Ga4Al2Sb2PN3 (space group Pm) | DFT-PBEsol | density of states within about 0.4 eV of the Fermi level: 0.225 states/eV per atom
sulvanite copper niobium sulfide, phosphorus dopant on a sulfur site (P(S)), P doping level: 12.5% | DFT-PBEsol | calculated widest gap near the Fermi level: 1.446 eV | calculated gap between filled and empty levels: 0.000 eV
bismuth(III) telluride (space group R-3m), two-dimensional structure, 1-layer slab | PBE+D3(BJ) | cleavage energy: 0.45 J/m²
ordered W0.5Mo0.5Te2 (space group Cm) | r2SCAN+D3(BJ) | hole mass (harmonic mean over directions): 1.340 m_e
Al2O3 (space group R-3), neutral Al vacancy (site 2 of 3), 40-atom cell, Al-rich | DFT (LDA) (remark: doubtful: it includes the strain energy of another functional's geometry) | formation energy: 13.15 eV
Ba3GeO5 (space group I4/mcm) | DFT-PBE | calculated band gap: 2.98 eV
ordered TiTa0.5Nb0.5Si4 (space group Cm), neutral silicon-site vacancy (V(Si)) (site 2 of 6), 24-atom simulation cell | DFT-PBEsol | density of states within about 0.4 eV of the Fermi level: 0.305 states/eV per atom
GeZrO4(100) surface (space group Cmmm), 13.1 Å thick film | DFT-PBE | ionization energy: 7.55 eV
PtMoSe3Te (space group P3m1), neutral Te-on-Pt antisite, 24-atom cell | rev-vdW-DF2 | density of states within about 0.4 eV of the Fermi level: 0.441 states/eV per atom
B20 cobalt monogermanide(001) surface (space group P213), 4.6 Å thick film | DFT-PBE | work function: 4.53 eV
SnPt2S6 (space group C2/m), two-dimensional structure, N = 2 layers | rev-vdW-DF2 | cleavage energy: 0.28 J/m²
α-elemental iron(001) surface, 4.2 Å thick film | DFT-r2SCAN | calculated band gap: 0.00 eV; vs measured: bulk Fe (Im-3m): band gap = 0 eV (a metal, no gap)
MoW2N3 (space group R32), neutral tungsten-site vacancy (V(W)), 24-atom simulation cell | DFT-PBE | density of states within about 0.4 eV of the Fermi level: 0.447 states/eV per atom
Ba2LaNbO6 (space group C2/m), neutral oxygen-site vacancy (V(O)) (4-fold site), 40-atom simulation cell | DFT-r2SCAN | largest shift of a host atom: 0.229 Å
titanium(II) oxide(10-10) surface (space group P-62m), 15.6 Å thick film | DFT (LDA) | work function: 3.91 eV; vs measured: TiO (phase not stated): work function = 4.7 eV (photoemission spectroscopy)
MnGaSn(100) surface (space group P4/nmm), 6.1 Å thick film | MACE-MPA-0 (machine-learned potential) | surface energy: 0.84 J/m²
rock-salt LaSb (space group Fm-3m) | r2SCAN+D4 (remark: doubtful) | density of states within about 0.2 eV of the Fermi level: 0.074 states/eV per atom
NaCu2 (space group Fd-3m), Zn substituting for Cu, 1 in 16 | DFT-r2SCAN | density of states within about 0.4 eV of the Fermi level: 0.280 states/eV per atom
HAlO2 (space group Cmc21), neutral hydrogen-site vacancy (V(H)), 32-atom simulation cell | vdW-DF-C09 | net spin moment of the cell: 0.998 μB | largest spin moment on one atom: 0.554 μB
ordered In0.5Al0.5N(11-20) surface (space group P3m1), 8.3 Å thick film | PBE+D3(BJ) | electron affinity: 4.26 eV
BiSbS3, tin dopant on a bismuth site (Sn(Bi)) in a sheet, 1 of 4 replaced | HSEsol | work function: 5.78 eV
GaSc3O6 (space group R-3), cadmium dopant on a scandium site (Cd(Sc)) (site 1 of 2), 1 of 12 replaced | DFT-PBE | net spin moment of the cell: 1 μB | largest spin moment on one atom: 0.092 μB
MoSiC2 (space group P63mc), aluminum dopant on a silicon site (Al(Si)), 1 of 8 replaced | DFT-PBE | substitution energy: 0.23 eV
Na2BaMgPNO8 (space group P3) | r2SCAN+rVV10 (remark: doubtful) | hole mass (harmonic mean over directions): 3.215 m_e